First-principles data

When the (110) surface of MoReS2Te2 (Imm2) (15.3 Å film) is calculated with r2SCAN, the near-Fermi-level density of states (DOS, window half-width ≈ 0.2 eV) is 0.299 states/eV per atom.
We ran r2SCAN+rVV10 on an isolated sheet of SnSiTe (#129) (1-layer-thick film) and found that its near-Fermi-level density of states (DOS, window half-width ≈ 0.2 eV) is 0.400 states/eV per atom.
We ran PBE on the tin silicide SnSi (#119) and found that its near-Fermi-level density of states (DOS, window half-width ≈ 0.2 eV) is 0.416 states/eV per atom and its average Fermi velocity is 12.19 10⁵ m/s.
When the (11-20) facet of titanium niobium indium carbide TiNbInC (#187) (film thickness 4.7 Å) is calculated with PBE (remark: doubtful), the near-Fermi-level density of states (DOS, window half-width ≈ 0.2 eV) is 0.563 states/eV per atom.
When an isolated sheet of zirconium tin selenide ZrSnSe4 (#10) (1-layer-thick film) is calculated with r2SCAN, the near-Fermi-level density of states (DOS, window half-width ≈ 0.2 eV) is 0.163 states/eV per atom.
When the intermetallic Cu5Zn2(0 0 1) surface (#12) (film thickness 11.6 Å) is calculated with LDA, the near-Fermi-level density of states (DOS, window half-width ≈ 0.2 eV) is 0.326 states/eV per atom.
When an isolated sheet of molybdenum rhenium sulfide MoReS4 (#6) (2-layer-thick film) is calculated with r2SCAN+SOC, the near-Fermi-level density of states (DOS, window half-width ≈ 0.2 eV) is 0.458 states/eV per atom.
When an isolated sheet of tungsten molybdenum telluride WMoTe4 (#31) (2-layer-thick film) is calculated with r2SCAN+rVV10, the near-Fermi-level density of states (DOS, window half-width ≈ 0.2 eV) is 0.160 states/eV per atom.
When the strontium gallium aluminum arsenide SrGaAl2As (#156) is calculated with r2SCAN, the near-Fermi-level density of states (DOS, window half-width ≈ 0.2 eV) is 0.192 states/eV per atom.
When the intermetallic NiTi2(1 1 1) surface (#225) (film thickness 13.3 Å) is calculated with PBE, the near-Fermi-level density of states (DOS, window half-width ≈ 0.2 eV) is 1.649 states/eV per atom.
We ran PBEsol on the B1 HfC(0 0 1) surface (film thickness 11.6 Å) and found that its near-Fermi-level density of states (DOS, window half-width ≈ 0.2 eV) is 0.150 states/eV per atom.
When the iridium nickel silicide IrNiSi2 (#25) is calculated with PBEsol, the near-Fermi-level density of states (DOS, window half-width ≈ 0.2 eV) is 0.285 states/eV per atom, the average Fermi velocity is 5.437 10⁵ m/s, the Hill shear modulus is 100.6 GPa, the Hill-averaged Young's modulus is 262.1 GPa, the ν_VRH is 0.302 and the longitudinal sound velocity vl (polycrystalline) is 5.887 km s⁻¹.
When the C54 TiGe2(1 0 0) surface (#70) (film thickness 5.1 Å) is calculated with WC, the near-Fermi-level density of states (DOS, window half-width ≈ 0.2 eV) is 0.507 states/eV per atom.
When Ni (Fm-3m) is calculated with LDA, the near-Fermi-level density of states (DOS, window half-width ≈ 0.2 eV) is 1.828 states/eV per atom, the average Fermi velocity is 2.618 10⁵ m/s, the degree of spin polarisation around EF is -79.09 % and the largest atomic spin magnetic moment is 0.571 μ_B. Experimentally, it has an ordered moment of 0.62 μB (for Ni, neutron scattering).
We ran PBE on the intermetallic RhPt(11-20) surface (#166) (film thickness 6.9 Å) and found that its near-Fermi-level density of states (DOS, window half-width ≈ 0.2 eV) is 1.991 states/eV per atom.
When the (11-20) surface of TiWCP (R3m) (7.8 Å film) is calculated with PBE, the near-Fermi-level density of states (DOS, window half-width ≈ 0.2 eV) is 0.575 states/eV per atom.
When the rock-salt InN(1 1 0) surface (film thickness 6.6 Å) is calculated with PBE+D4, the near-Fermi-level density of states (DOS, window half-width ≈ 0.2 eV) is 0.185 states/eV per atom.
When RhIrO4 (Cmmm) is calculated with PBEsol, the near-Fermi-level density of states (DOS, window half-width ≈ 0.2 eV) is 0.513 states/eV per atom, the Hill shear modulus is 102.4 GPa and the Hill-averaged Young's modulus is 273.9 GPa.
We ran PBEsol on Ge3C (#187) (remark: doubtful) and found that its near-Fermi-level density of states (DOS, window half-width ≈ 0.2 eV) is 0.267 states/eV per atom.
We ran PBE on an isolated sheet of 2H-TaS2 (#194) (1-layer-thick film) and found that its near-Fermi-level density of states (DOS, window half-width ≈ 0.2 eV) is 0.737 states/eV per atom.
When the Co2AsSb(0 1 0) surface (#8) (film thickness 11.0 Å) is calculated with PBEsol, the near-Fermi-level density of states (DOS, window half-width ≈ 0.2 eV) is 0.729 states/eV per atom.
When the monoclinic Ni3Se4(1 1 0) surface (film thickness 3.5 Å) is calculated with PBEsol (remark: doubtful), the near-Fermi-level density of states (DOS, window half-width ≈ 0.2 eV) is 0.660 states/eV per atom.
When the (001) surface of CuAl5 (P2/m) (13.3 Å film) is calculated with PBE, the near-Fermi-level density of states (DOS, window half-width ≈ 0.2 eV) is 0.379 states/eV per atom.
We ran PBEsol on intermetallic WMo2 (#139) and found that its near-Fermi-level density of states (DOS, window half-width ≈ 0.2 eV) is 0.562 states/eV per atom and its average Fermi velocity is 7.127 10⁵ m/s.
When a (111) film of CoSi2 (about 12 Å thick, with Cu for the outermost Si) is calculated with PW91 (remark: doubtful), the near-Fermi-level density of states (DOS, window half-width ≈ 0.2 eV) is 0.438 states/eV per atom.
We ran PBEsol on the intermetallic FeCo2(11-20) surface (#187) (film thickness 4.9 Å) and found that its near-Fermi-level density of states (DOS, window half-width ≈ 0.2 eV) is 1.043 states/eV per atom, its degree of spin polarisation around EF is -70.02 % and its largest atomic spin magnetic moment is 2.842 μ_B.
We ran RPBE on a (111) film of Rh (about 11 Å thick, with Au for the outermost Rh) and found that its near-Fermi-level density of states (DOS, window half-width ≈ 0.2 eV) is 1.204 states/eV per atom.
We ran LDA on the (11-20) facet of tungsten molybdenum nitride WMoN2 (#156) (film thickness 8.7 Å) and found that its near-Fermi-level density of states (DOS, window half-width ≈ 0.2 eV) is 0.559 states/eV per atom.
When the (1 1 0) facet of palladium nickel silicide PdNiSi2 (#25) (film thickness 6.8 Å) is calculated with LDA, the near-Fermi-level density of states (DOS, window half-width ≈ 0.2 eV) is 0.328 states/eV per atom.
When the (10-10) surface of ZrN (P63/mmc) (8.2 Å film) is calculated with rVV10, the near-Fermi-level density of states (DOS, window half-width ≈ 0.2 eV) is 0.391 states/eV per atom.
We ran PBE on the (100) surface of SrPdCdGa2 (P4/nmm) (8.8 Å film) (remark: doubtful) and found that its near-Fermi-level density of states (DOS, window half-width ≈ 0.2 eV) is 0.450 states/eV per atom.
When Ag2PdSn (Pmmn) is calculated with r2SCAN, the near-Fermi-level density of states (DOS, window half-width ≈ 0.2 eV) is 0.347 states/eV per atom.